{"compound": "Ga3AsSb2(11-20)", "space_group": "P3m1", "system": "film thickness 6.3 Å", "method": "PBEsol", "remark": "doubtful: the gap is so narrow that the bands may be crossed or inverted", "calculated minimum vertical band gap [eV]": 0.386}
{"compound": "ordered WSe1.5S0.5", "space_group": "Cm", "system": "sheet, layer count 1", "method": "LDA", "calculated minimum vertical band gap [eV]": 1.720}
{"compound": "Ga2Te5(100)", "space_group": "I4/m", "system": "film thickness 11.8 Å", "method": "r2SCAN", "calculated minimum vertical band gap [eV]": 1.317, "lab value": "Ga2Te5 (I4/m): smallest direct gap 1.36 eV (film, optical absorption corrected for scattering)"}
{"compound": "Sr2CN2Cl2", "space_group": "C2/m", "system": "(100) surface, 9.5 Å film", "method": "PBEsol", "calculated minimum vertical band gap [eV]": 3.565}